Simulation summary

GGA-PBEsol predicts that Sc₂In₄O₉ [P3̄c1] has a shear modulus of 67 GPa and a Young's modulus of 178 GPa.

HSE gives Na2ZnPtO4 [P2/m] an energy of formation of -1.2 eV per atom.

r2SCAN+rVV10 gives Cs₄Ga₂Se₅ [P1̄] a net moment of 0.0 μB per atom.

r²SCAN predicts that a (121)-oriented Cu₃Au₂ surface [P4/m] has an adsorption energy of whole H2O in r2SCAN of -0.40 eV.

r²SCAN predicts that Ag₁₆Cd₇RuSi₈O₃₂ [P1] has a calculated band gap of 0.1 eV.

r²SCAN gives a (321)-oriented Tc₅Si₃ surface [I4/mcm] a surface energy of 2.4 J/m².

r²SCAN predicts that HfZnAl [Cmmm] has an energy of formation of -0.3 eV per atom.

r²SCAN gives a (101̄2)-oriented Er₅Pt₃ surface [P6₃/mcm] a surface energy of 1.0 J/m².

r2SCAN+rVV10 gives La₈P₄S₃ [C2/m] a density of 5.25 g/cm³, an energy above competing phases of 34 meV/atom, a cohesive energy of 5.79 eV/atom and a states at Fermi level of 0.51 per eV per atom.

an independent-particle absorption spectrum (r2SCAN+rVV10, shifted to HSE06's gap) gives Cd₃TeS₂ [Fdd2] (gap: HSE06, wavelength: 589, thickness: 500) a calculated height of the onset of absorption above the band gap of 0.10 eV, a refractive index at 589 nm of 2.71 and a birefringence at 589 nm of 0.034.

r2SCAN+rVV10 predicts that Rb10O3Br4 [I4/mmm] has a net moment of 0.0 μB per atom.

r²SCAN predicts that RbNdW₂O₈ [C2/c] has a density of 7.14 g/cm³ and an energy above competing phases of -35 meV/atom.

r²SCAN predicts that a (001)-oriented Ca₄PtCu₃ surface [Pmm2] has a surface energy of 0.5 J/m².

HSE predicts that Hg₄SiS₆ [Cc] has a volume of 24 Å³ per atom. In the lab, it shows a volume of 22.96 Å³/atom (diffraction).

r²SCAN predicts that the (0001) surface of C40 CrSi2 [P6222] (no spin) has a work function of 4.2 eV. In experiments on CrSi2 (C40, P6222), the work function is 3.9 eV.

r²SCAN predicts that CuPO3 [R-3] has a volume of 15 Å³ per atom.

r²SCAN predicts that YCu2Ge2 [I4/mmm] has a net moment of 0.0 μB per atom.

r²SCAN predicts that a (104)-oriented LaPd₂In₂ surface [P2₁/m] has a surface energy of 1.0 J/m².

r²SCAN predicts that the (100) surface of Sc16RuMo7O48 [Fmmm] has a surface energy of 0.9 J/m².

HSE gives CsScW₂O₈ [P3̄m1] a calculated least direct gap of 5.89 eV, a density of 4.52 g/cm³ and an energy above competing phases of -32 meV/atom.

r2SCAN+rVV10 predicts that Y₂AsO [R3̄m] has a volume of 19 Å³ per atom.

GGA-PBEsol predicts that Ti₃MoGa₂ [P3̄m1] has an energy of formation of -0.5 eV per atom.

r²SCAN gives a (001)-oriented Sc₅As₄Te surface [Immm] a surface energy of 0.7 J/m².

r²SCAN predicts that LaRh₃ [Pm3̄m] has a bulk modulus of 150 GPa.